According to r2SCAN meta-GGA, Hg5Ni2Sc4 in P2/m, no. 10 has a V/N of 19.6 Å³/atom.
In experiments on LuTaO4 (P2/c), the volume is 11.92 Å³/atom (diffraction). At the r2SCAN meta-GGA level, M'-LuTaO4 in P2/c shows a V/N of 11.9 Å³/atom.
As measured, Bi2O2Se (I4/mmm) has a volume of 18.49 Å³/atom (diffraction). At the r2SCAN+rVV10 level, bismuth oxyselenide (Bi2O2Se) in I4/mmm, no. 139 shows a V/N of 18.3 Å³/atom.
According to r2SCAN+rVV10, RhRe2 in Cmcm, no. 63 has a V/N of 14.2 Å³/atom.